Calculated properties

kawazulite (Bi2Te2Se), Na(Bi) defect, substitution level 1/14 / HSE06 (remark: doubtful: the k-mesh, or the interpolation on it, may be too coarse) / calculated widest gap near the Fermi level: 0.713 eV; vs measured: undoped Bi2Te2Se (kawazulite, rhombohedral tetradymite-type, R-3m): band gap = 0.3 eV (single crystal, 295 K, infrared reflectance with Kramers-Kronig analysis)
Cu3Sn in Pm-3m, (311) surface, 10.3 Å film / HSE06 / work function: 4.40 eV
Ni10AlIn5 in Immm / r²SCAN / mean distance from In to its 12 nearest neighbours: 2.717 Å
GaAl4N5(1 1 0) slab in I4/m, tetragonal, film thickness 9.1 Å / PBEsol / surface energy: 2.23 J/m2